First-principles data

Q: What does PBEsol give for a neutral vacancy on the H sublattice (V_H) in Cs2HF (R-3m, no. 166) (28 atoms/cell)?
A: The mean outward shift of the defect site's first shell of neighbours is 0.103 Å and the largest shift of a host atom is 0.103 Å.

Task: estimate the PBEsol result for a substitutional Si impurity at the Ga site (Si_Ga) (site 2 of 2) in cadmium thiogallate (CdGa2S4) (10% Si-doped).
Answer: lattice constant a 5.544 Å, lattice constant c 10.27 Å, mean distance from the doped site to its 4 nearest neighbours 2.167 Å and change in volume per atom 0.823 %

Task: estimate the PBE+D3 result for Bi2In2As3Br3 (Cm) (remark: doubtful: the gap is so narrow that the bands may be crossed or inverted).
Answer: calculated smallest direct gap 0.461 eV

Task: estimate the PET-MAD-S 1.6 (machine-learned potential) result for ordered Cs0.5K1.5Se3 (Cm, no. 8).
Answer: shear modulus (Hill average) 9.14 GPa, Young's modulus (Hill average) 22.94 GPa, highest zone-centre vibration of the computed cell 257.2 cm⁻¹, energy of mixing from Cs2Se3 and K2Se3 in the Cmc21 structure 3.426 meV/atom, Poisson's ratio (Hill average) 0.254 and longitudinal speed of sound in a polycrystal 2.765 km/s

Q: What does PBE give for a TiNbSi4(110) slab (F222, no. 22) (t_film = 8.3 Å)?
A: The density of states within about 0.2 eV of the Fermi level is 0.478 states/eV per atom.

Task: estimate the LDA result for a neutral Re-on-Ir antisite (Re_Ir) in Ti4NbReIr2 (R-3m, no. 166) (32-atom supercell, referenced to the pure elements).
Answer: defect formation energy 1.3 eV

In experiments on bulk GaN (zincblende, F-43m), the band gap is 3.3 eV (low temperature).
Q: What does HSE06@PBE give for a beta-gallium(III) nitride(110) slab (t_film = 8.0 Å) (remark: doubtful: the step to a band edge, which was taken from another method's bands, may not hold here)?
A: The calculated band gap is 2.5 eV.

Task: estimate the revPBE+D3 result for MgIn2Sn (Cmmm, no. 65).
Answer: calculated band gap 0.0 eV

Task: estimate the PET-MAD-S 1.6 (machine-learned potential) result for an ordered W0.5Mo0.5Si2(100) slab (C2/m, no. 12) (t_film = 8.1 Å).
Answer: surface energy 2.4 J/m2

Measurements on HfO2 (monoclinic, P21/c) find a smallest direct gap of 5.61 eV (powder, 300 K, diffuse reflectance).
Task: estimate the HSE06@PBE result for ferroelectric orthorhombic hafnia.
Answer: calculated smallest direct gap 6.482 eV

Q: What does r2SCAN give for AlInGa4As6 (Cm, no. 8)?
A: The mean electron mass is 0.06 m_e.

Q: What does r2SCAN give for a (100)-oriented film of Zr3Si2 (with a thickness of about 11 Å)?
A: The density of states within about 0.2 eV of the Fermi level is 0.887 states/eV per atom.

Experiment gives In (phase not stated) a mean surface energy of 0.674 J/m² (high temperature, printed temperature unit doubtful).
Task: estimate the PET-OMat-S (machine-learned potential) result for a bcc indium(110) slab (t_film = 15.8 Å).
Answer: surface energy 0.3 J/m2

Task: estimate the PBEsol result for a substitutional Ge impurity at the N site (Ge_N) (site 1 of 2) in beta-silicon nitride (sublattice concentration 1/16).
Answer: lattice constant a 7.892 Å, lattice constant c 2.911 Å, mean distance from the doped site to its 3 nearest neighbours 2.183 Å and change in volume per atom 6.186 %

Task: estimate the r2SCAN result for ordered MoSe0.75Te1.25 (Pm, no. 6).
Answer: density of states within about 0.4 eV of the Fermi level 0.310 states/eV per atom

Q: What does r2SCAN give for a substitutional Al impurity at the Ge site (Al_Ge) (4-fold site) in ordered Ge1.5Si1.5N4 (Imm2, no. 44) (sublattice concentration 1/6)?
A: The substitution energy is -0.9 eV.

Measurements on NaTaO3 (orthorhombic perovskite, Pnma) find a formation enthalpy of -1378 kJ/mol (powder, 298 K, oxide melt solution calorimetry with thermochemical cycle).
Q: What does PBEsol give for tetragonal NaTaO3 (P4/mbm) (remark: doubtful: it includes the strain energy of another functional's geometry)?
A: The energy of formation is -2.7 eV/atom.

Q: What does PBE give for Sn2PbS2Se (Cmcm, no. 63)?
A: The volume is 27 Å³/atom.

Q: What does PET-OMAD-S (machine-learned potential) give for ordered Zn0.75Cd0.25Te0.5Se0.5 (Cmm2, no. 35)?
A: The energy of formation is -0.5 eV/atom.

Task: estimate the HSE06@PBE result for a (010) film of BaSnS2 (about 12 Å thick, with Pb for the outermost Ba).
Answer: calculated band gap 2.4 eV

Task: estimate the optB88-vdW result for CdPb3Se4 (Pm-3m, no. 221).
Answer: energy of formation -0.6 eV/atom

Q: What does MACE-MPA-0 (machine-learned potential) give for a CuZn(11-20) slab (R-3m, no. 166) (t_film = 7.8 Å)?
A: The surface energy is 1.1 J/m2.

Q: What does PBEsol give for a substitutional P impurity at the S site (P_S) (site 2 of 3) in a sheet of ordered MoS1.5Se0.5 (16.7% P-doped) (remark: doubtful)?
A: The work function is 5.7 eV.

Q: What does PBE give for a neutral vacancy on the Si sublattice (V_Si) in C54-titanium disilicide (36 atoms/cell)?
A: The mean outward shift of the defect site's first shell of neighbours is -0.025 Å and the largest shift of a host atom is 0.110 Å.

Q: What does LDA give for the (110) surface of Nb2Cr2CN (P4mm) (8.5 Å film) (remark: doubtful)?
A: The surface energy is 2.3 J/m2.

Task: estimate the PBEsol result for a two-dimensional crystal of Mo3S4Te2.
Answer: lattice constant a 3.254 Å, lattice constant b 16.79 Å and height between the outermost atoms 3.519 Å

Task: estimate the revPBE+D3(BJ) result for CdZnNBr (R3m, no. 160).
Answer: volume 16 Å³/atom

Task: estimate the LDA result for a MgCuAl2(001) slab (Cmcm, no. 63) (t_film = 14.1 Å) (remark: doubtful: it includes the strain energy of another functional's geometry).
Answer: surface energy 1.6 J/m2

Task: estimate the PBEsol result for NiCoO2 (R-3m).
Answer: lattice constant a 2.780 Å and lattice constant c 16.69 Å

Q: What does r2SCAN give for a substitutional Bi impurity at the Te site (Bi_Te) in ordered Hf0.5Zr0.5Se1.5Te0.5 (P3m1, no. 156) (sublattice concentration 1/4)?
A: The density of states within about 0.4 eV of the Fermi level is 0.222 states/eV per atom.

Measurements on LiF (Fm-3m) find an electron affinity of 1 eV (nanostructure, 15 nm nanocrystalline film on Si(001), not epitaxial, (e).
Q: What does PBE give for the (110) surface of LiF (Fm-3m) (4.3 Å film)?
A: The electron affinity is 1.2 eV.

Q: What does PBEsol give for a neutral Ru vacancy (next to 4 Pt and 8 Ru) in Ru3Pt5 (C2/m) (24-atom cell)?
A: The mean outward shift of the defect site's first shell of neighbours is -0.022 Å and the largest shift of a host atom is 0.097 Å.